First-principles data

Mg3Sb2 (magnesium antimonide) (space group Pn-3m) by PET-OMAD-S (machine-learned potential) -> volume 28.7 Å³/atom [measured: Mg3Sb2 (P-3m1): volume 26.18 Å³/atom (diffraction)]
SiC3 (space group R3m) by GFN1-xTB (tight binding) -> volume 8.3 Å³/atom
ordered Ta1.5Nb1.5Zn2 (space group Amm2) by MACE-MPA-0 (machine-learned potential) -> volume 16.7 Å³/atom
ThOs2B2 (space group Fddd), +1% biaxial strain in the (010) plane by SevenNet-l3i5 (machine-learned potential) -> volume 15.5 Å³/atom
α-titanium sesquioxide by MACE-MPA-0 (machine-learned potential) -> volume 10.6 Å³/atom [measured: volume 10.44 Å³/atom (diffraction)]
Nb2TaGeO8 (space group Pmm2), at 4 GPa by GGA-PBEsol -> volume 10.2 Å³/atom
InGaAsBi (space group Pmm2) by PET-OMAD-S (machine-learned potential) -> volume 29.8 Å³/atom
Hf2GeSiTe2 (space group P-4m2) by r²SCAN (remark: doubtful: it relaxed to a cell whose proportions differ from the given one's by over 8%) -> volume 23.2 Å³/atom
Sc2AlN3 (space group C2/m) by PET-OMat-S (machine-learned potential) -> volume 10.5 Å³/atom
CsSnIBr2 (space group P4/mmm) by PET-MAD-S 1.6 (machine-learned potential) -> volume 42.2 Å³/atom
SnWO5 (space group I4mm) by GGA-PBEsol -> volume 18.7 Å³/atom
Sc2CH2 (space group I-4m2) by PET-OMat-S (machine-learned potential) -> volume 17.4 Å³/atom
L10 NiFe (space group P4/mmm), +3% uniaxial strain along [001] by LDA -> volume 10.4 Å³/atom [measured: unstrained NiFe (P4/mmm): volume 11.49 Å³/atom (diffraction)]
ordered Cs0.5K0.5PbI3 (space group P4/mmm) by GGA-PBE -> volume 52.8 Å³/atom
Mn3ZnN (space group Pm-3m), -1% isotropic strain within the (001) plane by GGA-PBEsol -> volume 10.2 Å³/atom [measured: unstrained Mn3ZnN (Pm-3m): volume 11.88 Å³/atom (diffraction)]
SrAl2NbO6 (space group R32) by MACE-MPA-0 (machine-learned potential) -> volume 10.5 Å³/atom